{"formula": "ramsdellite titanium dioxide", "sg": "Pnma", "case": "(101) slab", "xc": "r²SCAN", "surface energy [J/m2]": 0.7, "experiment": "TiO2 (rutile, P42/mnm): mean surface energy = 2.2 J/m² (anhydrous surface)"}
{"formula": "ZrTi₂Ga₅", "sg": "P4/mbm", "xc": "r²SCAN+rVV10", "energy of formation [eV/atom]": -0.6}
{"formula": "Hf₂NiAl₃", "sg": "P6₃/mmc", "xc": "r²SCAN", "mean energy of a set of vacancies [eV]": 2.27}
{"formula": "Hf₃Ge₂", "sg": "P4/mbm", "xc": "r²SCAN", "bulk modulus [GPa]": 143}
{"formula": "4Hc-tantalum diselenide", "sg": "P6₃mc", "xc": "vdW-DF-cx", "volume [Å³/atom]": 21, "experiment": "volume = 21.75 Å³/atom (diffraction)"}
{"formula": "MAX-phase Mo₂GaC", "xc": "r²SCAN", "surface energy of the lowest termination of the easiest face at the C-rich limit [J/m²]": 1.63, "work function of the lowest termination of the easiest face at the C-rich limit [eV]": 4.29}
{"formula": "Nd2TeS2", "sg": "P-3m1", "case": "(0001) surface", "xc": "HSE06, as a correction to r²SCAN+rVV10", "remark": "about 0.5 eV less on a face of like energy; 4f levels left out", "ionisation energy by HSE06 at the most stable face [eV]": 6.16, "electron affinity by HSE06 [eV]": 3.79}
{"formula": "VS3", "sg": "P21/m", "case": "(10-1) surface", "xc": "r²SCAN+rVV10", "surface energy [J/m2]": 0.3}
{"formula": "LaSbS", "sg": "Pnma", "xc": "r²SCAN", "density [g/cm³]": 6.08, "energy above competing phases [meV/atom]": -79, "cohesive energy [eV/atom]": 4.97, "states at Fermi level [per eV per atom]": 0.05}
{"formula": "TiTaTe₄", "sg": "P3̄m1", "xc": "r²SCAN+rVV10", "net moment [μB/atom]": 0.0}
{"formula": "La₁₂Bi₃PaO₂₈", "sg": "C2/m", "xc": "r²SCANh", "energy of formation [eV/atom]": -3.2}
{"formula": "MoN₂ (molybdenum dinitride)", "sg": "P6̄m2", "xc": "r²SCAN", "energy of formation [eV/atom]": -0.4}
{"formula": "hexagonal perovskite Ba₃MgIr₂O₉", "xc": "r²SCAN", "net moment [μB/atom]": 0.0}
{"formula": "Ba₂AgInO₄", "sg": "P4/mmm", "xc": "r²SCAN", "energy of formation [eV/atom]": -2.1}
{"formula": "Zr₂AlN", "sg": "P6₃/mmc", "xc": "HSE", "calculated band gap [eV]": 0.0}
{"formula": "Ga₃SiCN₃", "sg": "Pmn2₁", "xc": "r²SCAN+rVV10", "calculated band gap [eV]": 2.7}